Compound; Symmetry; Case; Functional; Remark; Result; expt.
ScNbCo2Bi2; R3m; -; LDA; -; directional harmonic mean hole mass ⟨1/m_h*⟩⁻¹ 1.062 m_e; -
RbCuScN2; P-4m2; -; PET-OMat-S (machine-learned potential); -; C44 0.35 GPa; -
Ba3Zr2SnO9; P-3m1; -; rigid-ion Morse (force field); without LO-TO splitting; highest-frequency Γ mode without LO–TO splitting 897 cm^-1; -
CoPtSi2; Pmc21; +0.75% biaxial strain in the (001) plane; optB88-vdW; -; calculated band gap E_g 0.0 eV; -
TiCo; Pm-3m; -0.75% biaxial strain in the (001) plane; r2SCAN; -; atomic volume 13 Å³/atom; -
SnSi2; P3m1; -; PBE; -; density of states within about 0.4 eV of the Fermi energy 0.136 states/eV per atom; -
SrMg2N2; P4mm; -0.5% uniaxial strain along [100]; PBEsol; -; total (electronic + ionic) dielectric constant 23; -
Rb2PdCl4; P4/mmm; -; PBE; -; "mass per unit volume 2.893 g/cm3; nearest-neighbor distance averaged over all atoms 2.645 Å; lattice constant a 7.349 Å; unit-cell parameter c 4.455 Å; average Rb-site bond length (8 nearest neighbors) 3.433 Å"; a = 7.27 Å (tetragonal, X-ray diffraction)
Pt2Ni2SiGe3; Pm; -; r2SCAN; -; "lattice constant a 5.480 Å; cell parameter along the b axis 3.576 Å; unit-cell parameter c 5.983 Å; mass per unit volume 10.67 g/cm3; nearest-neighbor distance averaged over all atoms 2.395 Å; angle between the a and c axes of the conventional cell 90.48 degrees"; -
Ti7CN6; R-3m; -3.6% uniaxial strain along [1-100]; PBEsol; -; "density of states within about 0.4 eV of the Fermi energy 0.366 states/eV per atom; strain energy 18.91 meV per atom; axial stress under uniaxial loading (tensile positive) -17.95 GPa"; -
SnSiO4; Cmmm; -; PBE; -; total (electronic + ionic) dielectric constant 14; -
AlTaO4; I-4m2; -3% biaxial strain in the (001) plane; PBEsol; -; calculated minimum vertical band gap 2.346 eV; -
Al8Te3Se3S2; P3m1; -; HSE06@PBE; -; calculated band gap E_g 1.3 eV; -
PbSiCl6; C2; -; PBE+D3(BJ); -; directional harmonic mean hole mass ⟨1/m_h*⟩⁻¹ 2.215 m_e; -
SrV4O11; R-3m; -; PBE+U; -; max. atomic spin moment m_s 0.000 Bohr magnetons; -
WPtP2F2; P3m1; at 1.5 GPa; LDA; -; calculated band gap E_g 0.0 eV; -
SnSi3Ge4; I-42m; +2.4% shear strain between [001] and [110]; GFN1-xTB (tight binding); without LO-TO splitting; highest-frequency Γ mode without LO–TO splitting 353 cm^-1; -
W2TeSe3; -; sheet; PBE; -; "nearest-neighbor distance averaged over all atoms 2.577 Å; out-of-plane distance between the outermost atoms 3.565 Å; lattice constant a 3.376 Å; cell parameter along the b axis 5.836 Å; average Te-site bond length (3 nearest neighbors) 2.725 Å"; -
SnC; P63mc; -; HSE06@PBE; -; calculated band gap E_g 1.6 eV; -
CoCuIn; P3m1; -; PBEsol; -; density of states within about 0.2 eV of the Fermi energy 0.737 states/eV per atom; -
LuAlO3; C2/m; -; PBE; -; CBM effective mass 0.38 m_e; -
InAlAsBi; P3m1; on the lattice of InAlAsSb; LDA; without LO-TO splitting; highest-frequency Γ mode without LO–TO splitting 306 cm^-1; -
Sr4Fe6O13; Fmm2; -; PBE+U; -; "lattice constant a 13.38 Å; cell parameter along the b axis 13.39 Å; unit-cell parameter c 9.461 Å"; -
La2CoAlO6; P4/mmm; -; PBE; doubtful; max. atomic spin moment m_s 0.999 Bohr magnetons; -
MoSSe; P-3m1; -; HSE06; -; calculated band gap E_g 1.1 eV; MoSSe (P3m1): optical gap = 1.78 eV (film, 1 layer, 0 K, photoluminescence of the neutral exciton)
TlSe-type TlInS2; I4/mcm; -; PBEsol; without LO-TO splitting; highest-frequency Γ mode without LO–TO splitting 330 cm^-1; -
In2GaSbAs2; P3m1; -; PBE; -; lowest zone-center optical phonon frequency (negative if imaginary) 36.39 cm^-1; -
Ni2Ge; P63/mmc; at 10 GPa; PBE; -; relative volume variation -4.876 %; -
SmMnB3Si; Pbam; -; PBE; -; ΔH_f -0.4 eV/atom; -
cubic CoPb2TeO6; -; -; PBE; not the ground state; ΔH_f -1.0 eV/atom; -
1T-SnSSe; -; +1% biaxial strain in the (0001) plane; GW (G0W0 from PBE); -; calculated minimum vertical band gap 1.523 eV; -
galaxite (MnAl2O4); -; -; PBEsol; -; calculated band gap E_g 2.3 eV; -